{"formula": "CaPTe3", "sg": "R-3, #148", "xc": "PBE+D3(BJ)", "volume per atom [Å3/atom]": 31.6}
{"formula": "CaCN2", "sg": "R-3m", "xc": "GGA-PBE", "electron effective mass m* [m0]": 0.62}
{"formula": "InAlO3", "sg": "Pm-3m", "xc": "r²SCAN", "electronic density of states near the Fermi level (within about 0.2 eV) [states/eV per atom]": 0.183}
{"formula": "austenite (elemental iron)", "xc": "r²SCAN", "remark": "not the ground state; doubtful", "volume per atom [Å3/atom]": 12.2, "experiment": "volume 11.89 Å³/atom (diffraction)"}
{"formula": "columbium (Nb)", "sg": "Im-3m, #229", "case": "external pressure of 2 GPa", "xc": "PET-MAD-S 1.6 (machine-learned potential)", "incompressibility [GPa]": 111, "experiment": "Nb (Im-3m) at ambient pressure: bulk modulus 169 GPa (298 K, isothermal, ultrasonic)"}
{"formula": "TiTaO4", "sg": "I-4m2", "case": "at 12 GPa", "xc": "GGA-PBE", "volume per atom [Å3/atom]": 11.3}
{"formula": "Ge4OS3", "sg": "Pm, #6", "case": "under uniaxial strain of -1.6% in the [010] direction", "xc": "HSE06@PBE", "computed smallest valence-to-conduction band gap at the same k-point [eV]": 2.009}
{"formula": "La4PdNiO8", "sg": "C2/m, #12", "xc": "PET-OMat-S (machine-learned potential)", "remark": "not the ground state", "min. optical phonon freq. at Γ (imag. as negative) [1/cm]": -226.3}
{"formula": "ordered Mg0.5Cd0.25Zn0.25O", "sg": "P4mm, #99", "xc": "GGA-PBEsol", "elastic stiffness coefficient c13 [GPa]": 119.5, "elastic stiffness coefficient c33 [GPa]": 202.8, "elastic stiffness coefficient c44 [GPa]": 76.49}
{"formula": "BaSrIn2O5", "sg": "Cc, #9", "xc": "GGA-PBE", "incompressibility [GPa]": 93}
{"formula": "rutile manganous fluoride", "sg": "P4_2/mnm, #136", "xc": "HSE", "computed smallest valence-to-conduction band gap at the same k-point [eV]": 4.876, "largest atomic spin magnetic moment [μ_B]": 4.239, "experiment": "band gap 9.0 eV (rutile), ordered moment 5 μB (rutile, for Mn)"}
{"formula": "double perovskite Ba2ScNbO6", "xc": "PBEsol0", "computed band-gap energy [eV]": 4.97}